Simulation summary

DFT-HSE06 run on zinc-blende HfC, (1 1 0) facet, film thickness 7.1 Å finished: computed direct band gap = 1.007 eV
DFT-PBE run on rock-salt MgSe in Fm-3m, (001) surface, 10.9 Å film finished: computed direct band gap = 2.330 eV [measured: bulk MgSe (zincblende, F-43m): band gap 4.0 eV]
r2SCAN0 run on GaInAs2 in P3m1, (11-20) facet, film thickness 4.1 Å finished: computed direct band gap = 3.317 eV [measured: bulk Ga0.5In0.5As (alloy, F-43m): band gap 0.81 eV]
DFT-HSE06 run on BaCeO3 in Pnma, (001) surface, 12.4 Å film finished: computed direct band gap = 4.050 eV [measured: bulk BaCeO3 (Pnma): optical gap 3.1 eV (powder, onset of absorption edge, air-annealed, optical transmission)]
HSE06@PBE run on Ga2InN3 in Imm2, (0 1 0) facet, film thickness 10.0 Å finished: computed direct band gap = 1.802 eV
PBE0@PBE run on Si3GeSn2 in I-4m2, (1 0 0) facet, H-terminated 6.2 Å slab finished: computed direct band gap = 2.337 eV
HSE06@PBE run on MgTe in P63mc, (10-10) surface, 3.9 Å film finished: computed direct band gap = 3.646 eV [measured: bulk MgTe (F-43m): band gap 3.5 eV (quoted in the Experimental column of Table 1)]
PBE+D3(BJ) run on PtHfSSe3 in Cm, atomically thin sheet, 2 monolayers finished: computed direct band gap = 1.034 eV
PBE+D3(BJ) run on ScSbSTe2 in R3m, atomically thin sheet, 1 layer thick finished: computed direct band gap = 0.723 eV
HSE06@PBE run on Al2GaInN4 in P3m1 finished: computed direct band gap = 2.315 eV
DFT-PBE run on SnGeSe2 in Cmc21, (110) surface, 12.5 Å film finished: computed direct band gap = 0.988 eV
DFT (LDA) run on BiSnSbTe4 in R3m finished: computed direct band gap = 0.190 eV
DFT-PBEsol run on ZnMg2O3 in Immm, (0 0 1) facet, film thickness 9.1 Å finished: computed direct band gap = 1.296 eV
HSEsol run on Al2CTe in R3m, (11-20) surface, 5.4 Å film finished: computed direct band gap = 0.797 eV
PBE0@PBE run on NaBiSSe in Pmn21, (100) surface, 4.2 Å film finished: computed direct band gap = 2.859 eV
HSE06@PBE run on Ga4Se3S in Cm finished: computed direct band gap = 1.898 eV
HSE06@PBE run on Zn2SSe in R3m, (11-20) facet, film thickness 7.8 Å finished: computed direct band gap = 3.268 eV
PBE+D3 run on BiSbTe3 in P2/m, sheet, 1 layer finished: computed direct band gap = 1.065 eV
HSE06@PBE run on GeS2 in P42/nmc, atomically thin sheet, 4 monolayers finished: computed direct band gap = 2.433 eV
HSE06@PBE run on InSb, slab cut parallel to the (110) plane, roughly 9 Å in thickness, outermost Sb sites occupied by As finished: computed direct band gap = 0.948 eV
HSE06@PBE run on TaPO5, (100) film, about 10 Å thick (on the ordered crystal's own axes), with Se for the outermost O finished: computed direct band gap = 2.042 eV
DFT-HSE06 run on Al2CO in Ima2, (1 0 0) facet, film thickness 7.9 Å finished: computed direct band gap = 1.221 eV
PBE0@PBE run on Al2BN3 in Cmc21, (1 0 0) facet, film thickness 8.9 Å finished: computed direct band gap = 4.601 eV
HSE06@PBE run on Ga3As2Sb in Imm2, (100) surface, 8.2 Å film finished: computed direct band gap = 1.614 eV